Calculated properties

| Crystal | Space group | observed | Method | Volume [Å3/atom] |
|---|---|---|---|---|
| SrCoF5 | P21/c | - | r2SCAN meta-GGA | 13 |
| LaGaTe₂ | Pmc2₁, orthorhombic | - | HSE06 hybrid DFT | 31 |
| tin(II) oxide (SnO) | Pca2₁, orthorhombic | SnO (P4/nmm): volume 17.48 Å³/atom (diffraction) | r²SCAN+rVV10 | 19 |
| AlSiCN | Pca21 | - | r2SCAN meta-GGA | 10 |
| CsErSiS₄ | P2₁2₁2₁, orthorhombic | volume 26.51 Å³/atom (diffraction) | HSEsol | 26 |
| TaV₂C | Cmcm, orthorhombic | - | r2SCAN meta-GGA | 12 |
| Fe5Ge2B | I4/mcm | - | r2SCAN meta-GGA | 11 |
| Nb2B | I4/m | - | r2SCAN meta-GGA | 14 |
| mercury(II) chromate (HgCrO₄) | Cmcm, orthorhombic | - | r2SCAN meta-GGA | 15 |
| GaSbO4 | Cmmm | - | r²SCAN+U | 11 |
| ScV₂Al₄ | I4/mmm, tetragonal | - | DFT (PBEsol) | 16 |
| ordered InSe₀.₅S₀.₅ | P3m1, trigonal | - | vdW-DF-cx | 32 |
| BaCu₂Sn₂ | C2/m, monoclinic | - | r²SCAN+rVV10 | 24 |
| CuHgMn₂O₆ | C2/m, monoclinic | - | r²SCAN+U | 13 |
| Li₃Ni₇P₄ | C2/m, monoclinic | - | r2SCAN meta-GGA | 12 |
| Ni₆GeSb | P6̄m2, hexagonal | - | r2SCAN meta-GGA | 12 |
| BiSb3Te3 | R-3m | - | r²SCAN+rVV10 | 33 |
| Na₂Ni₃O₅ | P1̄, triclinic | - | HSE06 hybrid DFT | 10 |
| NdCuAg | C2/m, monoclinic | - | r2SCAN meta-GGA | 21 |
| SrTa8O14 | Pbam | - | r2SCAN meta-GGA | 12 |
| TlTeI₃ | P1, triclinic | - | r²SCAN+rVV10 | 41 |
| Nd2InGa2 | P4/mbm | - | r²SCAN+rVV10 | 25 |
| Na₄Ge₂Te₅ | P1̄, triclinic | volume 31.18 Å³/atom (diffraction) | r2SCAN meta-GGA | 31 |
| AgCd₂AlSe₄ | I4̄2m, tetragonal | - | HSE06 hybrid DFT | 27 |
| SrFeSbO₅ | C2/c, monoclinic | - | r2SCAN meta-GGA | 14 |
| MgPd₃Sn | Cmcm, orthorhombic | - | r2SCAN meta-GGA | 16 |
| Hg2CdZnS4 | I-42m | - | r²SCAN+rVV10 | 24 |
| Ba₃CrSe₅ | P6₃/mcm, hexagonal | - | r2SCAN meta-GGA | 28 |
| Ti₅Si₂C₃ MAX phase | - | - | r2SCAN meta-GGA | 12 |
| MgSnAsP | Cc, monoclinic | - | r2SCAN meta-GGA | 26 |
| Li4Al3Cr3Sb2O16 | Cm | - | r²SCAN+U | 10 |
| SrThV2O8 | I-4m2 | - | HSE06 hybrid DFT | 15 |